First-principles data

kotulskite (PdTe) [P63/mmc], +2.4% uniaxial strain along [1-100] / DFT-PBEsol / theoretical band gap: 0.0 eV [experiment: unstrained PdTe (P63/mmc): band gap = 0 eV (a metal, no gap)]
Ge1 Si1 Sn2 [Pmm2, orthorhombic], pressurized to 2 GPa / PET-OMat-S (machine-learned potential) / volume: 28 Å^3/atom
Ag1 F2 K1 [P6_3/mmc, hexagonal], ε_biax = +3% in the (11-20) plane / DFT-PBEsol / strain energy: 5.480 meV per atom / mean biaxial stress (tension positive): 1.846 GPa
Cd2 Hg1 S2 Se1 [Cm, monoclinic] / DFT-HSE06 / volume: 27 Å^3/atom
Co1 Si1 Ta4 [I422, tetragonal] / DFT-HSE06 / lowest optical phonon frequency at Γ (imaginary shown as negative): 83.85 cm-1
Al3 Co1 Cu1 Ni1 [Amm2, orthorhombic] / DFT-PBEsol / compression modulus: 148 GPa
Ag2 Mg1 S4 Sn1 [P-42m, tetragonal] / DFT-r2SCAN / electron effective mass m*: 0.20 m0
As1 K3 Na6 P2 [Immm, orthorhombic] / DFT-PBEsol / volume: 24 Å^3/atom
BaLaV2O5 [P4/mmm] / PBEsol+SOC / D(E) averaged from about 0.2 eV below to about 0.2 eV above EF: 0.797 states/eV per atom / highest spin magnetic moment among all atomic sites: 1.531 μB / largest magnitude of the atomic orbital moment μL: 0.038 μB
Cr1 Nb4 [I4/m, tetragonal] / DFT-PBEsol (remark: without LO-TO splitting) / highest optical phonon frequency at Γ: 239 cm-1
YAgSSe [Cmm2], +2.25% uniaxial strain along [010] / PET-OMat-S (machine-learned potential) / volume: 24 Å^3/atom
2H-chromium disulfide, +5.4% shear deformation between [11-20] and [0001] / r2SCAN+D3(BJ) / strain energy: 1.021 meV per atom / shear component of the stress tensor: 0.288 GPa
Al1 S3 Si1 [P-31m, trigonal] / r2SCAN+D4 / theoretical band gap: 2.6 eV
Y3PS2 [P-3m1] / DFT-r2SCAN / D(E) averaged from about 0.4 eV below to about 0.4 eV above EF: 0.366 states/eV per atom / highest Γ-point phonon frequency of the simulation cell: 326.7 cm-1
Ba2NiCuAs2 [P-6m2] / r2SCAN+rVV10 / E_form: -0.9 eV atom⁻¹
Cl1 I2 [C2, monoclinic] / DSH+SOC / theoretical band gap: 2.2 eV
Nb1 Re2 V1 [Fm-3m, cubic] / OFR2 / E_form: -0.3 eV atom⁻¹
Bi4 Ge1 S1 Te6 [P-3m1, trigonal] / r2SCAN+rVV10 / E_form: -0.3 eV atom⁻¹
hexagonal close-packed manganese / DFT-PBEsol / compression modulus: 311 GPa [experiment: Mn (I-43m): bulk modulus = 131 GPa (powder, X-ray diffraction in a diamond anvil cell to 42 GPa)]
Ir2B [Pnnm] / DFT-PBEsol / D(E) averaged from about 0.2 eV below to about 0.2 eV above EF: 0.550 states/eV per atom
potassium tetrafluoroaurate (KAuF4) [I4/mcm, tetragonal] / SevenNet-l3i5 (machine-learned potential) / volume: 18 Å^3/atom [experiment: volume = 17.01 Å³/atom (diffraction)]
BaPdRhGe2 [I-4m2] / DFT-PBEsol / C33: 54.98 GPa / C44: 42.48 GPa / intraband plasma frequency ωp (isotropic average): 3.777 eV / ωp (basal plane): 3.775 eV / c-axis unscreened plasma energy: 3.780 eV / product of resistivity and electron mean free path, averaged over directions: 15.61 10⁻¹⁶ Ω m²
Ba1 Ga1 Ge1 Sr1 [Amm2, orthorhombic] / DFT-PBEsol (remark: doubtful) / electron-phonon interaction constant lambda: 0.372 / 300 K electron mean free path: 3.421 nm
PtGa [P63/mmc] / WC / theoretical band gap: 0.0 eV [experiment: PtGa (B20, P213): band gap = 0 eV (a metal, no gap)]